Computed values

## Pt6AgIn [P4/mmm]
MACE-MPA-0 (machine-learned potential) results
bulk modulus: 182 GPa

## spinel CuCo<sub>2</sub>O<sub>4</sub>
GGA-PBE results
lattice parameter along the a axis: 8.124 Å
mass density: 6.080 g/cm^3
mean NN distance: 1.925 Å
minimum distance from O to its nearest neighbors: 1.917 Å
maximum first-shell O–neighbour separation r<sub>max</sub>: 1.969 Å
measured: a = 8.04 Å (spinel)

## ZrPtS4 [C2/m], +0.75% biaxial strain in the (100) plane
optB88-vdW results
ΔE vs. the undeformed cell: 1.012 meV per atom
average of the two in-plane principal stresses (tension taken as positive): 1.024 GPa

## CoPd [R-3m]
MEAM (force field) results
mean atomic volume: 13 Å³ per atom

## Li<sub>2</sub>ZrWO<sub>6</sub> [R3], -4.5% biaxial strain in the (0001) plane
GGA-PBE results
calculated energy band gap: 3.1 eV

## cubic perovskite CaTiO<sub>3</sub>, at 16 GPa
GGA-PBE results
mean atomic volume: 11 Å³ per atom
measured: CaTiO3 (Pnma) at ambient pressure: volume 11.18 Å³/atom (diffraction)

## ZrSc<sub>3</sub>N<sub>4</sub> [Pm-3m]
r2SCAN meta-GGA results
mean density of states in a window of roughly ±0.2 eV centred on E<sub>F</sub>: 0.139 states/eV per atom
Hill shear modulus: 178.5 GPa
VRH Young's modulus: 425.1 GPa
second-order elastic constant C<sub>11</sub>: 471.4 GPa
second-order elastic constant C<sub>12</sub>: 108.4 GPa
second-order elastic constant C<sub>44</sub>: 176.5 GPa

## Cs<sub>2</sub>InBiCl<sub>6</sub> [P4/mmm], +3% shear strain between [110] and [001]
PW91 results
remark: doubtful
mean density of states in a window of roughly ±0.2 eV centred on E<sub>F</sub>: 0.167 states/eV per atom

## YAlN<sub>2</sub> [C2/m]
GGA-PBEsol results
remark: without LO-TO splitting
highest phonon wavenumber at q = 0 (without LO–TO splitting): 793 cm^-1

## ordered Sn<sub>0.25</sub>Si<sub>0.75</sub>O<sub>2</sub> [C2]
HSE06 hybrid DFT results
calculated minimum direct band gap: 5.267 eV

## ordered Sn<sub>0.5</sub>Ge<sub>0.5</sub>S<sub>0.5</sub>Te<sub>0.5</sub> [R3m]
PET-OMat-S (machine-learned potential) results
enthalpy of formation: -0.2 eV/atom

## MgZnSiO<sub>4</sub> [I2<sub>1</sub>2<sub>1</sub>2<sub>1</sub>], +3% shear strain between [010] and [100]
GGA-PBEsol results
mean NN distance: 1.737 Å
minimum distance from Mg to its nearest neighbors: 1.961 Å
maximum first-shell Mg–neighbour separation r<sub>max</sub>: 1.980 Å